Task: estimate the PET-OMAD-S (machine-learned potential) result for Sc3GaN4 (Cmmm) (under biaxial strain of -0.5% in the (010) plane).
Answer: mean atomic volume 10.7 Å^3/atom

Q: What does r2SCAN give for OsSi4P4 (P1)?
A: The mean atomic volume is 16.9 Å^3/atom.

Task: estimate the Stillinger-Weber (force field) result for Zn5SSe4 (R3m).
Answer: mean atomic volume 22.2 Å^3/atom

Q: What does r2SCAN give for Sn2GePb2 (R-3m)?
A: The mean atomic volume is 35.2 Å^3/atom.

Q: What does EAM (force field) give for WPt3 (Pm-3m)?
A: The mean atomic volume is 15.9 Å^3/atom.

Task: estimate the PBEsol result for Mg5CdZn2O8 (P4/mmm) (under 10 GPa).
Answer: mean atomic volume 9.5 Å^3/atom

Q: What does PBEsol give for BaSr3O4 (Pm-3m) (under biaxial strain of +1% in the (001) plane)?
A: The mean atomic volume is 18.2 Å^3/atom.

Q: What does PBEsol give for BaCu3O4 (Cmmm) (+4.5% uniaxial strain along [001]) (remark: doubtful)?
A: The mean atomic volume is 15.3 Å^3/atom.
In experiments on unstrained BaCu3O4 (Cmmm), the volume is 14.80 Å³/atom (diffraction).

Task: estimate the r2SCAN result for CaBi2SnO6 (R3) (uniaxially strained by +1% along [11-20]).
Answer: mean atomic volume 15.0 Å^3/atom

Task: estimate the PBEsol result for Ca4N2Se (Cmcm).
Answer: mean atomic volume 19.2 Å^3/atom

Task: estimate the r2SCAN result for Fr2PIBr4 (I4mm).
Answer: mean atomic volume 42.8 Å^3/atom

Task: estimate the AM05 result for rock-salt ZrN (Fm-3m) (+3% uniaxial strain along [111]).
Answer: mean atomic volume 11.9 Å^3/atom
In the lab, unstrained ZrN (Fm-3m) shows a volume of 11.99 Å³/atom (diffraction).